Within DFT (PBEsol), Al₅N₂As₃ in Imm2, No. 44 is found to have a volume of 17 Å³ per atom. Within GFN1-xTB (tight binding), VPd₇ in I4/mmm, No. 139 (under uniaxial strain of +1% in the [110] direction) is found to have a volume of 15 Å³ per atom. Mo2WRu3Ni6 in C2/m (-2.4% biaxial strain in the (001) plane) was studied in PET-OMat-S (machine-learned potential), where its volume equals 12 Å³ per atom. Within SOGGA, magnesium dioxide (MgO₂) in Pa-3, No. 205 is found to have a volume of 9 Å³ per atom. SrCaMgGa in F-43m was studied in SevenNet-0 (machine-learned potential), where its volume equals 30 Å³ per atom. BaCaNi in P2₁/m, No. 11 was studied in DFT (LDA), where its volume equals 31 Å³ per atom. YZnSn₂ in P4/nmm, No. 129 was studied in r²SCAN+SOC, where its volume equals 23 Å³ per atom. Within DFT (PBEsol), InBiTe₂ in C2/m, No. 12 is found to have a volume of 37 Å³ per atom. Mn3Ga in Fm-3m was studied in DFT (r2SCAN) (remark: not the ground state), where its volume equals 15 Å³ per atom. Sr₂Fe₂OS₂Cl₂ in I4/mmm, No. 139 (under uniaxial strain of +1% in the [001] direction) was studied in MACE-MPA-0 (machine-learned potential), where its volume equals 21 Å³ per atom. Within MACE-MPA-0+D3(BJ) (machine-learned potential), gadolinium orthovanadate (GdVO₄) in P4/nbm, No. 125 (under uniaxial strain of -2% in the [110] direction) is found to have a volume of 12 Å³ per atom. When unstrained GdVO4 (I41/amd) is measured, the volume is 13.63 Å³/atom (diffraction). MgNiP in P4/nmm, No. 129 was studied in DFT (LDA), where its volume equals 13 Å³ per atom. Within DFT (r2SCAN), Ba4AgAu3As2P2 in Imm2 is found to have a volume of 27 Å³ per atom. Within WC, ordered SrS₀.₂₅Se₀.₇₅ in Pmmm, No. 47 is found to have a volume of 29 Å³ per atom. Within DFT (LDA), Mg2YAu2 in I4/mmm is found to have a volume of 20 Å³ per atom. Within MACE-MPA-0 (machine-learned potential), platinum(IV) fluoride (PtF₄) in Fdd2, No. 43 is found to have a volume of 14 Å³ per atom. Experimentally, PtF4 (Fdd2) has a volume of 12.71 Å³/atom (293 K, diffraction).